Formula; Space group; Case; expt.; Functional; Remark; Result
BCT-OZn; -; P = 3 GPa; OZn (P63mc) at ambient pressure: highest zone-centre phonon 551.7 cm⁻¹ (single crystal, 10 K, inelastic neutron scattering); LDA; without LO-TO splitting; top zone-centre optical mode 630 cm-1
C3Ge2Si3Sn2; R3m, #160; -; -; GGA-PBE; -; formation energy 0.5 eV/atom
BC8 Ge; -; -; Ge (Fd-3m): volume 22.63 Å³/atom (diffraction); GFN1-xTB (tight binding); -; atomic volume 23 Å^3/atom
GaO6Sn2Ta; P4/mmm, #123; -; -; GGA-PBEsol; doubtful; orientationally averaged effective hole mass (harmonic average) 0.391 m0
NiFe; Pm-3m; -; NiFe (P4/mmm): volume 11.49 Å³/atom (diffraction); EAM (force field); -; atomic volume 12 Å^3/atom
O6Ti3V; R3, #146; +0.75% [11-20] uniaxial strain; -; MACE-MPA-0 (machine-learned potential); -; atomic volume 11 Å^3/atom
Mo2S7SeW2; Pm, #6; -; -; LDA; doubtful: it includes the strain energy of another functional's geometry; formation energy -1.0 eV/atom
AlBa2O6Ta; P4/mmm, #123; -; -; GGA-PBEsol; doubtful; electron effective mass m* 0.41 m0
Fe2PdRu; P4/mmm, #123; lattice fixed to that of Fe2CoPd; -; GGA-PBEsol; -; "mean density of states in a window of roughly ±0.2 eV centred on EF 1.231 states/eV per atom; mean Fermi velocity ⟨vF⟩ 2.643 10⁵ m/s; near-EF spin polarization -17.84 %; largest local magnetic moment (spin contribution) 2.359 μB"
InRuSn4; I4/mcm, #140; -; -; GGA-PBE; -; formation energy 0.0 eV/atom
AsCdTb; P-6m2, #187; -; -; MACE-MPA-0 (machine-learned potential); without LO-TO splitting; top zone-centre optical mode 190 cm-1
KNbO3; P4mm; -2.25% uniaxial strain along [110]; unstrained KNbO3 (P4mm): volume 12.98 Å³/atom (diffraction); PET-OMAD-S (machine-learned potential); -; atomic volume 13 Å^3/atom
CoRu2; C2/c, #15; -; -; PET-OMat-S (machine-learned potential); -; atomic volume 13 Å^3/atom
Al2CuNi; R3m, #160; -; -; GGA-PBEsol; doubtful; mean Fermi velocity ⟨vF⟩ 4.959 10⁵ m/s
S2Se4Sn3; R3, #146; P = 0.5 GPa; -; PBE+D3(BJ); without LO-TO splitting; top zone-centre optical mode 295 cm-1
Ge3Si2Sn; I-4m2, #119; -; -; GW (G0W0 from PBE); -; calculated Eg 0.7 eV
Cl3CsCu; C2221, #20; -; -; BLYP+D3; doubtful: the gap is so narrow that the bands may be inverted; electron effective mass m* 3.28 m0
Al2B2N5Sc; R3m, #160; -; -; GGA-PBEsol; -; "crystal density 3.403 g cm⁻³; mean NN distance 1.715 angstrom; lattice parameter along the a axis 2.956 angstrom; c-axis length 36.87 angstrom; average distance from the Sc site to its 4 nearest neighbors 2.003 angstrom"
SnGe9; Imm2; -1% biaxial strain in the (100) plane; -; MACE-MPA-0 (machine-learned potential); -; "strain energy 2.104 meV/atom; mean in-plane stress (negative in compression) -1.397 GPa"
Hg2MgN2; I4/mcm, #140; -; -; GGA-PBE; -; formation energy 1.2 eV/atom
AlGa2O6Sc; Cm, #8; -; -; GW (G0W0 from PBE); -; calculated Eg 4.5 eV
inverse perovskite InNTi3; -; +1.5% [110] uniaxial strain; -; GGA-PBEsol; -; atomic volume 14 Å^3/atom
Mn3Sb; Pm-3m, #221; -; -; GGA-PBEsol; -; "Hill shear modulus 105.2 GPa; isotropic Young's modulus in the Voigt–Reuss–Hill (VRH) scheme 267.9 GPa; second-order elastic constant C11 291.4 GPa; second-order elastic constant C12 149.3 GPa; second-order elastic constant C44 136.9 GPa; largest local magnetic moment (spin contribution) 1.976 μB"
cubic Br6K2Re; -; ε_biax = +2% in the (111) plane, all other strains zero; -; optB86b-vdW; not the ground state; calculated Eg 0.9 eV
Cu2MnSiTe4; I-42m, #121; P = 4 GPa; -; GGA-PBE; -; calculated Eg 0.0 eV
Sn2CSiO8; C2; +2% biaxial strain in the (100) plane; -; PBEsol+D3(BJ); doubtful; orientationally averaged effective hole mass (harmonic average) 6.414 m0
Janus SSeSn; P3m1, #156; -; -; rev-vdW-DF2; -; calculated direct band gap 0.720 eV
Al2GaP3; I-4m2, #119; -; -; GFN1-xTB (tight binding); -; K0 67 GPa
HfO8TiZr2; I-42m, #121; (110)-plane biaxial strain: +0.75%; -; PET-OMat-S (machine-learned potential); -; atomic volume 11 Å^3/atom
Bi2Mg2Sr; P-3m1, #164; -; -; PET-OMat-S (machine-learned potential); -; formation energy -0.6 eV/atom
HfZrSe2Te2; Pm; -; -; PBE+D3(BJ); -; calculated Eg 0.0 eV
NbSi8TiZr2; Amm2, #38; -; -; r²SCAN; -; calculated Eg 0.0 eV